First-principles data

1. V₃Zn₂ [I4/mmm], uniaxial strain ε = +1% along [110]: r2SCAN atomic volume 13.4 Å3/atom
2. Ti₇Cr [I4/mmm]: r2SCAN+rVV10 atomic volume 16.2 Å3/atom
3. bcc yttrium [Im3̄m], at p = 2 GPa: MS2 atomic volume 31.8 Å3/atom; vs observed: Y (P63/mmc) at ambient pressure: volume = 33.01 Å³/atom (diffraction)
4. SiF₄ (silicon tetrafluoride) [I4̄3m], at p = 2 GPa: LDA atomic volume 12.2 Å3/atom
5. MgAl₂GeO₆ [P3̄m1]: rev-vdW-DF2 atomic volume 10.7 Å3/atom
6. ordered MnCo₂Si₀.₅Ge₀.₅ [P4/mmm], +1% equibiaxial strain in (001): r2SCAN atomic volume 11.3 Å3/atom
7. ZrAuSn [P-6m2]: PET-OMAD-S (machine-learned potential) atomic volume 20.1 Å3/atom
8. Ba₅V₅O₁₄ [P3̄m1]: r2SCAN atomic volume 14.5 Å3/atom
9. Ti₂SnPtS₈ [P3m1], -2.4% equibiaxial strain in (0001): rev-vdW-DF2 atomic volume 19.6 Å3/atom
10. Ni₃Pt₅Si₄ [C2]: LDA atomic volume 13.9 Å3/atom
11. SrCuZnGe₂ [I4̄m2]: PBEsol atomic volume 18.7 Å3/atom
12. Ti₅Cu₆Al [Immm], +0.8% equibiaxial strain in (010): CHGNet 0.3.0 (machine-learned potential) atomic volume 14.3 Å3/atom
13. NaNbTe2 [P-6m2]: MACE-MPA-0 (machine-learned potential) atomic volume 25.4 Å3/atom
14. Sc₂IrAgAl₄ [Amm2]: PBEsol atomic volume 17.3 Å3/atom
15. fluorite-type platinum dialuminide, uniaxial strain ε = +1% along [111]: LAK atomic volume 17.4 Å3/atom; vs observed: unstrained PtAl2 (Fm-3m): volume = 17.20 Å³/atom (diffraction)
16. C₈H₁₀N₂O₆ [P1], at p = 4.5 GPa: r2SCAN+D3(BJ) atomic volume 7.5 Å3/atom; vs observed: C8H10N2O6 (P1) at ambient pressure: volume = 9.63 Å³/atom (293 K, diffraction)